[PET-MAD-S 1.6 (machine-learned potential)] GaAl2Sb3 in P31m, trigonal: κl,avg (300 K) = 34.07 W m⁻¹ K⁻¹, in-plane (⊥ c) lattice thermal conductivity at 300 K = 33.67 W m⁻¹ K⁻¹, c-axis lattice thermal conductivity at 300 K = 34.85 W m⁻¹ K⁻¹, mean phonon thermal conductivity κph at 300 K, excluding phonon-isotope scattering = 34.73 W m⁻¹ K⁻¹
[PET-OMAD-S (machine-learned potential)] YAlN2 in P3m1, trigonal, -1% biaxial strain parallel to (10-10): κl,avg (300 K) = 19.21 W m⁻¹ K⁻¹, in-plane (⊥ c) lattice thermal conductivity at 300 K = 20.55 W m⁻¹ K⁻¹, c-axis lattice thermal conductivity at 300 K = 16.53 W m⁻¹ K⁻¹, mean phonon thermal conductivity κph at 300 K, excluding phonon-isotope scattering = 19.21 W m⁻¹ K⁻¹
[PET-OMat-S (machine-learned potential)] scheelite-type SrMoO4 in I41/a: κl,avg (300 K) = 2.632 W m⁻¹ K⁻¹, in-plane (⊥ c) lattice thermal conductivity at 300 K = 2.818 W m⁻¹ K⁻¹, c-axis lattice thermal conductivity at 300 K = 2.259 W m⁻¹ K⁻¹, mean phonon thermal conductivity κph at 300 K, excluding phonon-isotope scattering = 2.680 W m⁻¹ K⁻¹; vs measured: thermal conductivity = 4 W/(m K) (tetragonal, single crystal, along a, 300 K), thermal conductivity = 4.2 W/(m K) (in the basal plane, 300 K), thermal conductivity = 4.16 W/(m K) (along c, 295 K, quoted from Flournoy and Brixner 1965)
[PET-OMAD-S (machine-learned potential)] ordered Cd0.5Hg0.5Te in I-42d, tetragonal: κl,avg (300 K) = 1.100 W m⁻¹ K⁻¹, in-plane (⊥ c) lattice thermal conductivity at 300 K = 1.134 W m⁻¹ K⁻¹, c-axis lattice thermal conductivity at 300 K = 1.031 W m⁻¹ K⁻¹, mean phonon thermal conductivity κph at 300 K, excluding phonon-isotope scattering = 1.102 W m⁻¹ K⁻¹
[PBEsol] wurtzite GaP in P6_3mc, hexagonal: κl,avg (300 K) = 109.0 W m⁻¹ K⁻¹, in-plane (⊥ c) lattice thermal conductivity at 300 K = 110.3 W m⁻¹ K⁻¹, c-axis lattice thermal conductivity at 300 K = 106.3 W m⁻¹ K⁻¹, mean phonon thermal conductivity κph at 300 K, excluding phonon-isotope scattering = 120.5 W m⁻¹ K⁻¹; vs measured: GaP (F-43m): thermal conductivity = 110 W/(m K) (298 K, undoped); GaP (zincblende, F-43m): thermal conductivity = 77 W/(m K) (298 K)
[PET-MAD-S 1.6 (machine-learned potential)] BeZnSe2 in P3m1, trigonal: κl,avg (300 K) = 22.43 W m⁻¹ K⁻¹, in-plane (⊥ c) lattice thermal conductivity at 300 K = 24.39 W m⁻¹ K⁻¹, c-axis lattice thermal conductivity at 300 K = 18.50 W m⁻¹ K⁻¹, mean phonon thermal conductivity κph at 300 K, excluding phonon-isotope scattering = 24.78 W m⁻¹ K⁻¹
[PET-MAD-S 1.6 (machine-learned potential)] GaAl3P2As2 in Pmm2, orthorhombic, at a pressure of 3 GPa: κl,avg (300 K) = 40.41 W m⁻¹ K⁻¹, mean phonon thermal conductivity κph at 300 K, excluding phonon-isotope scattering = 40.87 W m⁻¹ K⁻¹
[PET-OMAD-S (machine-learned potential)] Mg6GeO8 in Fm-3m, cubic, -4.5% biaxial strain parallel to (001): κl,avg (300 K) = 16.97 W m⁻¹ K⁻¹, in-plane (⊥ c) lattice thermal conductivity at 300 K = 19.10 W m⁻¹ K⁻¹, c-axis lattice thermal conductivity at 300 K = 12.71 W m⁻¹ K⁻¹, mean phonon thermal conductivity κph at 300 K, excluding phonon-isotope scattering = 17.51 W m⁻¹ K⁻¹